Computed values

NiSrBaAsO₆ [F4̄3m, No. 216], +3% uniaxial strain along [001] by PET-MAD-S 1.6 (machine-learned potential) -> average volume per atom 11.7 A^3/atom
Pb₄C₃Ge [P4̄m2, No. 115] by PBEsol -> average volume per atom 21.5 A^3/atom
AlGaCu₂O₄ [P3̄m1, No. 164], +3% biaxial strain in the (0001) plane, other dimensions held by PBE -> lowest Γ-point phonon frequency excluding acoustic modes (imaginary reported as negative) 64.92 cm-1
hexagonal NiTe, +1% biaxial strain in the (0001) plane by PBEsol -> lattice parameter a 4.013 Å, unit-cell edge length c 5.127 Å, volumetric mass density 8.653 g/cm3, average nearest-neighbor distance 2.606 Å, distance from nickel to the closest atom in its first coordination shell 2.564 Å, longest Ni bond length in the first coordination shell 2.648 Å [experiment: unstrained NiTe (NiAs type, P63/mmc): density 8.08 g/cm³ (powder, pycnometry); unstrained NiTe (imgreite, P63/mmc): a = 3.96, c = 5.38 Å (synthetic)]
AlRh [R3̄m, No. 166] by PBE -> E_f -0.71 eV/atom [experiment: AlRh (Pm-3m): formation enthalpy -212.7 kJ/mol (powder, direct synthesis calorimetry)]
SnSiO₄ [F4̄3m, No. 216] by LDA (remark: doubtful) -> reciprocal of the direction-averaged inverse hole effective mass 2.146 m₀
Sn₂Cu₂AuAg₃ [Amm2, No. 38], -1.5% biaxial strain in the (001) plane by PET-OMat-S (machine-learned potential) -> average volume per atom 17.8 A^3/atom
galena (PbS) [Fm3̄m, No. 225], +2.4% uniaxial strain along [001], other dimensions held by GLLB-SC -> reciprocal of the direction-averaged inverse hole effective mass 0.185 m₀ [experiment: unstrained PbS (Fm-3m): hole mass 0.1 m_e (approximate)]
ZnMgO₂ [P4/mmm, No. 123], +3% biaxial strain in the (001) plane, other dimensions held by vdW-DF-cx -> energy difference ΔE with respect to the unstrained lattice 19.67 meV/atom, mean in-plane stress (negative in compression) 10.04 GPa
Lu₂MgS₄ thiospinel, +3.6% biaxial strain in the (001) plane by PET-OMat-S (machine-learned potential) -> energy difference ΔE with respect to the unstrained lattice 13.93 meV/atom, mean in-plane stress (negative in compression) 2.593 GPa
Ga6P3As2Sb [P1] by MACE-MPA-0+D3(BJ) (machine-learned potential) (remark: without LO-TO splitting) -> top zone-centre optical mode 366 cm-1
In₄NPAs₂ [Pm, No. 6], +2.4% uniaxial strain along [010] by PBEsol+D3 -> energy difference ΔE with respect to the unstrained lattice 3.417 meV/atom, σ (uniaxial, tension positive) 1.873 GPa